Computed values

* MnCo₅As [No. 123]: PBEsol (remark: doubtful) density ρ 8.984 g cm⁻³, mean nearest-neighbour distance 2.345 Å, lattice constant a 3.538 Å, lattice parameter c 6.270 Å, average distance from the As site to its 8 nearest neighbors 2.319 Å
* Sc₂AlN₃ [No. 139]: PET-MAD-S 1.6 (machine-learned potential) wavenumber of the lowest-lying optical phonon at the Brillouin zone centre (negative if imaginary) 85.35 cm-1
* LaAg2Si2 [I4/mmm]: PBEsol DOS within ~0.2 eV of EF 0.260 states/eV per atom, polarization-averaged intraband plasma energy 4.367 eV, free-carrier plasma energy in the ab plane 4.379 eV, Drude plasma energy ħω_p along the c axis 4.343 eV, direction-averaged ρλ 19.01 10⁻¹⁶ Ω m², bulk resistivity × MFP, basal plane 20.38 10⁻¹⁶ Ω m²
* LuHOSe [No. 11]: HSE06 calculated min. direct gap 3.771 eV
* Sc₆BCSn₂ [No. 225]: PET-OMAD-S (machine-learned potential) transverse elastic wave velocity in the polycrystal 4.058 km s⁻¹, Debye characteristic temperature from elastic data 501.0 K
* VAu₂ [No. 71]: PBEsol (remark: not the ground state) atomic volume 16 Å3/atom; vs experiment: VAu2 (Cmcm): volume 15.93 Å³/atom (diffraction)
* TiGaTa₂C₄ [No. 10]: PBEsol Debye characteristic temperature from elastic data 586.5 K
* GaN [No. 136], at 8 GPa: PBEsol (remark: without LO-TO splitting) top zone-centre optical mode 767 cm-1; vs experiment: GaN (F-43m) at ambient pressure: highest zone-centre phonon 552 cm⁻¹
* Ni₅Al₃ [No. 65], +2% biaxial strain in the (010) plane: PBEsol atomic volume 12 Å3/atom
* La₂Pd₂O₅ [No. 84], +3% shear strain between [001] and [110]: PBEsol wavenumber of the lowest-lying optical phonon at the Brillouin zone centre (negative if imaginary) 95.94 cm-1, average high-frequency dielectric constant 7.490, polarization-averaged long-wavelength refractive index 2.737
* CaZn₃Te₄ [No. 6]: r2SCAN+D3(BJ)-ATM formation enthalpy -0.7 eV/atom
* AgGaSe₂O₈ [No. 12]: HSE06 calculated bandgap energy 3.2 eV
* Na₂Tl₃Br₅ [No. 12]: rev-vdW-DF2 (remark: doubtful) electron band mass 0.46 m_0
* LiBaN [No. 131]: PET-OMat-S (machine-learned potential) wavenumber of the lowest-lying optical phonon at the Brillouin zone centre (negative if imaginary) 84.62 cm-1
* ordered CuIn₀.₅Al₀.₅S₂ [No. 121], on the lattice of Cu2GaAlS4: OFR2 calculated bandgap energy 1.0 eV
* SrPd2Sn2 [C2/m]: PBEsol (remark: without LO-TO splitting) top zone-centre optical mode 191 cm-1